Computed values

| Compound | Space group | Case | Theory | Volume [Å³ per atom] | measured |
|---|---|---|---|---|---|
| vanadium pentasulfide (V₂S₅) | Pbam, #55 | at p = 1.5 GPa | PET-OMat-S (machine-learned potential) | 22.5 | - |
| SnInAg₂ | P3m1, #156 | biaxially strained by +1.6% in the (0001) plane | PET-MAD-S 1.6 (machine-learned potential) | 22.1 | - |
| fcc silver | - | - | GGA-PBEsol | 16.6 | volume = 17.05 Å³/atom (293 K, diffraction) |
| Si4C3Ge | P-43m | - | SevenNet-0 (machine-learned potential) | 12.7 | - |
| Ba2YNbO6 | Fm-3m | -4.5% uniaxial strain along [111] | GGA-PBEsol | 14.6 | unstrained Ba2YNbO6 (Fm-3m): volume = 14.99 Å³/atom (diffraction) |
| AuPd | R-3m, #166 | - | PET-MAD-S 1.6 (machine-learned potential) | 16.3 | - |
| Mo₂W₃HfN₆ | C2/m, #12 | biaxially strained by -3.6% in the (001) plane | SevenNet-0 (machine-learned potential) | 9.8 | - |
| Ti₂ScKO₆ | Pmm2, #25 | - | MACE-MPA-0 (machine-learned potential) | 13.0 | - |
| NbTaCN | R3m, #160 | - | GGA-PBEsol | 10.8 | - |
| CuLi₂I₃ | P-3m1, #164 | - | PET-OMat-S (machine-learned potential) | 25.8 | - |
| Ru₅NbAl₄ | P4/m, #83 | - | CHGNet 0.3.0 (machine-learned potential) | 14.0 | - |
| YAl3N4 | Pm | - | GGA-PBE | 12.4 | - |
| ordered RbTa₀.₅Nb₀.₅O₃ | P4/mmm, #123 | - | PET-OMAD-S (machine-learned potential) | 13.0 | - |
| Ti4CN3 | Pm-3m | - | TPSS | 9.7 | - |
| ordered Hf₀.₂₅Zr₀.₇₅N | P-6m2, #187 | - | RPBE | 12.3 | - |
| ordered Ga₀.₇₅Al₀.₂₅As₀.₂₅Sb₀.₇₅ | R3m, #160 | biaxially strained by +1.5% in the (0001) plane | PET-MAD-S 1.6+D3(BJ) (machine-learned potential) | 27.5 | - |
| defect chalcopyrite cadmium thioaluminate | - | biaxially strained by +2% in the (110) plane | GGA-PBEsol | 22.7 | unstrained CdAl2S4 (I-4): volume = 22.82 Å³/atom (diffraction) |
| ψ-In₂Au₃ | - | - | vdW-DF-cx | 21.2 | - |
| α-quartz silica | - | biaxially strained by +2% in the (0001) plane | LDA | 12.1 | unstrained SiO2 (P3121): volume = 12.62 Å³/atom (diffraction) |
| Bi₂Th | P4/nmm, #129 | at p = 1 GPa | PET-OMat-S (machine-learned potential) | 32.0 | Bi2Th (P4/nmm) at ambient pressure: volume = 31.27 Å³/atom (diffraction) |
| ordered Si₀.₂₅Ge₀.₇₅O₂ | Immm, #71 | biaxially strained by -1% in the (001) plane | PBEsol+D3 | 8.9 | - |
| nickel antimonide (NiSb) | F-43m, #216 | - | MACE-MPA-0 (machine-learned potential) | 23.6 | NiSb (P63/mmc): volume = 17.28 Å³/atom (diffraction) |
| VNb₃S₈ | Pmm2, #25 | - | PBE+D3(BJ) | 18.3 | - |
| Ca2RuSnO6 | P4/mmm | - | MACE-MPA-0 (machine-learned potential) | 12.9 | - |
| ordered AlTe₀.₅Se₀.₅ | R3m, #160 | - | PBE+D3(BJ) | 27.4 | - |
| AlBSb2 | R3m | - | LDA | 22.8 | - |
| sodium lutetium sulfide (NaLuS₂) | R-3m, #166 | - | PET-OMat-S (machine-learned potential) | 22.0 | volume = 21.49 Å³/atom (293 K, diffraction) |
| Sn₄Cu | Ccce, #68 | biaxially strained by -2% in the (001) plane | GGA-PBE | 24.0 | - |
| OsPtLi₂O₆ | R-3, #148 | biaxially strained by -3% in the (0001) plane | MACE-MPA-0 (machine-learned potential) | 10.0 | - |
| TiSi₂O₆ | C222, #21 | - | GGA-PBEsol | 15.7 | - |
| ordered In₀.₅Al₀.₅N | I-42d, #122 | - | PET-OMat-S (machine-learned potential) | 13.1 | - |
| VCuKN₂ | P-4m2, #115 | - | SevenNet-0 (machine-learned potential) | 15.2 | - |